Computed values

Calculations on K2SeS [P63mc] (+1.5% biaxial strain in the (0001) plane) with DFT (PBEsol) (remark: doubtful) yield a static permittivity of 7.5.
Calculations on AuCsKP [#40] with r2SCAN meta-GGA yield a density of 5.165 g/cm³, a mean distance to the nearest neighbour of 2.933 Å, a lattice constant a of 6.532 Å, a lattice constant b of 7.582 Å, a lattice constant c of 10.38 Å and a mean distance from the Cs site to its 15 nearest neighbours of 3.829 Å.
Calculations on BrCl$_{2}$FPdRb$_{2}$ [#38] with PET-MAD-S 1.6+D3(BJ) (machine-learned potential) (remark: doubtful: the cell and its end members may not have kept one structure) yield an energy of mixing from Rb2PdF3Br and Rb2PdCl3Br in the Amm2 structure of 12.86 meV/atom.
Calculations on Cu$_{3}$Ni$_{2}$Pt [#156] with PBEsol+SOC yield a net moment of 0.13 μB/atom.
Calculations on ordered BePbP$_{1.5}$Sb$_{0.5}$ [#5] with DFT (PBEsol) yield an elastic Debye temperature of 284.2 K.
Calculations on Hf3ZrTi2Au3Cu3 [Cmm2] with HSE06 hybrid DFT yield a volume of 17.4 Å³/atom.
With HSE12, we obtain for Cu$_{4}$P [#87] (at the lattice parameters of Cu$_{4}$As) (remark: without LO-TO splitting) a top optical phonon of 183 cm-1.
With PBE0, we obtain for ordered Cd$_{0.5}$Zn$_{0.5}$S$_{0.5}$Se$_{0.5}$ [#25] a computed band gap of 2.65 eV. In experiments on Cd0.5Zn0.5S0.5Se0.5 (wurtzite, P63mc), the band gap is 2.43 eV (film, 300 K, optical transmission).
With WC, we obtain for Mn2NiPt9 [P-3m1] a density of states within about 0.4 eV of the Fermi level of 1.090 states/eV per atom, a spin polarisation near the Fermi level of 2.27 % and a largest spin moment on one atom of 3.683 μB.
With HSE06 hybrid DFT, we obtain for AgInAu2 [Pmm2] a density of states within about 0.2 eV of the Fermi level of 0.262 states/eV per atom and a mean Fermi velocity of 11.94 10⁵ m/s.
With DFT (PBEsol), we obtain for Al$_{4}$As$_{5}$Ga$_{2}$Sb [#146] a volume of 23.7 Å³/atom.
Calculations on Co$_{2}$PbSn$_{3}$ [#42] with WC yield a density of states within about 0.4 eV of the Fermi level of 0.663 states/eV per atom.